Calculated properties

Task: estimate the HSE06 result for Ag<sub>2</sub>InGaSe<sub>4</sub> in #82.
Answer: computed smallest valence-to-conduction band separation at the same k-point 1.17 eV, crystal density 5.57 g/cc and E<sub>hull</sub> (compound itself excluded from the hull) 1 meV/atom
Experimentally, AgGa0.5In0.5Se2 (alloy, I-42d) has a band gap of 1.4 eV (optical transmission edge).

Q: What does HSE06 give for thallium(I) molybdate in #12?
A: The computed smallest valence-to-conduction band separation at the same k-point is 4.20 eV and the computed electronic band gap E<sub>g</sub> with SOC included is 3.99 eV.

Q: What does HSE06 give for CuAlI4 in I-4?
A: The computed smallest valence-to-conduction band separation at the same k-point is 3.84 eV.

Task: estimate the HSE06 result for HfZrO<sub>2</sub>Se<sub>2</sub> in #99.
Answer: computed smallest valence-to-conduction band separation at the same k-point 2.22 eV

Q: What does HSE06 give for Rb4Hg3Sn3F18 in C2/m?
A: The computed smallest valence-to-conduction band separation at the same k-point is 3.36 eV.

Task: estimate the HSE06 result for NaTa(BO<sub>3</sub>)<sub>2</sub> in #148.
Answer: computed smallest valence-to-conduction band separation at the same k-point 6.03 eV

Task: estimate the HSE06+D3 result for AgSbPoI2 in #160.
Answer: computed smallest valence-to-conduction band separation at the same k-point 0.96 eV and crystal density 7.07 g/cc

Task: estimate the r2SCAN result for KLaTi<sub>2</sub>O<sub>6</sub> in #38.
Answer: computed smallest valence-to-conduction band separation at the same k-point 2.60 eV

Q: What does HSE06+D3 give for Sn<sub>2</sub>SeS in #31?
A: The computed smallest valence-to-conduction band separation at the same k-point is 1.03 eV, the crystal density is 6.01 g/cc and the E<sub>hull</sub> (compound itself excluded from the hull) is 6 meV/atom.

Task: estimate the r2SCAN result for GaB<sub>2</sub>P<sub>3</sub>O<sub>12</sub> in #82.
Answer: computed smallest valence-to-conduction band separation at the same k-point 5.55 eV

Task: estimate the r2SCAN result for Li3NiMoO5 in P-1.
Answer: computed smallest valence-to-conduction band separation at the same k-point 0.95 eV

Q: What does r2SCANh give for RbTlI<sub>6</sub> in #31?
A: The computed smallest valence-to-conduction band separation at the same k-point is 2.56 eV, the computed electronic band gap E<sub>g</sub> with SOC included is 2.30 eV and the crystal density is 4.99 g/cc.